Calculated properties

Calculations on intermetallic Sc$_{2}$PdCu$_{2}$ in P4/mbm with HSEsol yield a density of states within about 0.2 eV of the Fermi level of 0.611 states/eV per atom. Calculations on Zr substituting for Ti in TiAl2 in I41/amd (1 in 8) with DFT (r2SCAN) yield a density of states within about 0.4 eV of the Fermi level of 0.407 states/eV per atom. With DFT-PBEsol, we obtain for $\mathrm{La_{Ba}}$ in barium diazide in P2$_{1}$/m (1 in 4) a substitution energy of 1.20 eV. Calculations on the (001) surface of ZrPtPd2 in Cmcm (6.9 Å film) with PET-MAD-S 1.6 (machine-learned potential) yield a surface energy of 1.79 J/m². Calculations on intermetallic NaNbRhIn in F$\bar{4}$3m with DD-PBE0 yield a calculated band gap of 0.71 eV. With HLE16, we obtain for vanadium replacing zirconium in monoclinic zirconium(IV) oxide (1 in 8) a calculated gap between filled and empty levels of 0.646 eV. Calculations on GaAl$_{3}$BAs$_{5}$ in R3m with DFT-PBEsol yield an elastic Debye temperature of 382.5 K. Calculations on ordered CsTiTe$_{1.5}$Se$_{0.5}$ in P1 with DFT-PBEsol yield a volume of 38.5 Å³ per atom. With hybrid DFT (HSE06), we obtain for the (010) surface of HfSb2 in Pnnm (11.2 Å film) (remark: doubtful) a density of states within about 0.2 eV of the Fermi level of 0.288 states/eV per atom. Calculations on a (11$\bar{2}$0) slab of La$_{2}$RhSe (lanthanum rhodium selenide) in R$\bar{3}$m (8.2 Å film) with DFT (r2SCAN) yield a surface energy of 0.96 J/m². Calculations on a freestanding sheet of ordered Sb$_{2}$S$_{1.5}$Se$_{1.5}$ in Pmc2$_{1}$ (2 layers) with HSE06@PBE yield a calculated band gap of 1.41 eV. In the lab, Sb2S1.5Se1.5 (alloy, Pnma) shows a band gap of 1.33 eV (nanostructure, optical absorption). With DFT (r2SCAN), we obtain for the (001) surface of AuAg in Pmma (20.0 Å film) a mean distance to the nearest neighbour of 2.848 Å, a distance between the film's outermost nuclei of 18.32 Å and a shortest distance between two atoms of 2.828 Å. Calculations on the (001) surface of FeTi2O5 in Cmcm (20.0 Å film) with DFT-PBEsol yield a work function of 3.67 eV. Calculations on $\mathrm{Pt_{Pd}}$ (site 2 of 5) in intermetallic Pd$_{12}$AuSn$_{3}$ in P4/mmm (1 in 24) with DFT (r2SCAN) yield a lattice constant a of 4.000 Å, a lattice constant c of 15.92 Å, a mean distance from the doped site to its 12 nearest neighbours of 2.831 Å and a change in volume per atom of 0.071 %. Calculations on $\mathrm{Bi_{Ti}}$ in TiPdSi (titanium palladium silicide) in Pnma (1 in 8) with DFT (r2SCAN) yield a lattice constant a of 6.426 Å, a lattice constant b of 3.839 Å, a lattice constant c of 7.464 Å, a mean distance from the doped site to its 15 nearest neighbours of 3.064 Å and a change in volume per atom of 4.200 %. Calculations on Ag$_{2}$CdGeSe$_{3}$Te in Cm with hybrid DFT (HSE06) yield a mean electron mass of 0.09 electron masses.